First-principles data

Formula & Space group & Case & Functional & Remark & Result & lab value \\
\hline
PdNiP4 & P2/c & - & r2SCAN+rVV10 & - & bulk modulus 123 GPa & - \\
Au2ReTa2 & I4/mmm & (110)-oriented surface & r2SCAN+rVV10 & - & surface energy per unit area 2.15 J/m² & - \\
Ti5Ge2Ta2N10 & P-3m1 & - & DFT (r2SCAN) & - & volume per atom 10.4 A^3/atom & - \\
Ga4MgLi3O7N & Cm & - & r2SCAN+rVV10 & - & formation enthalpy -2.05 eV atom⁻¹ & - \\
hcp Cu & - & no spin & DFT (r2SCAN) & - & volume per atom 11.4 A^3/atom & Cu (Fm-3m): volume = 11.81 Å³/atom (diffraction) \\
PtEr3 & Pnma & - & DFT (r2SCAN) & 4f levels left out & theoretical E_g 0.00 eV & - \\
LiGdCu8Sb6F48 & R-3 & - & DFT (r2SCAN) & - & bulk modulus 20 GPa & - \\
Ga3CoSi2O10 & P21212 & - & DFT (r2SCAN) & - & formation enthalpy -2.27 eV atom⁻¹ & - \\
chalcopyrite GaInSb2 & - & - & the study of doping limits (r2SCAN, against HSE06's band edges) & - & p-type doping limit above the VBM -0.76 eV; n-type doping limit below the conduction band minimum -0.61 eV & - \\
Zn3La5P3O5Br2 & P4/nmm & - & DFT (r2SCAN) & - & modulus of rigidity 33 GPa; modulus of elasticity 80 GPa & - \\
AlFe4Ti2Sb & P4/mmm & (103)-oriented surface, no spin & DFT (r2SCAN) & - & surface energy per unit area 2.92 J/m² & - \\
SiTe2 & R3 & - & r2SCAN+rVV10 & - & formation enthalpy -0.04 eV atom⁻¹ & - \\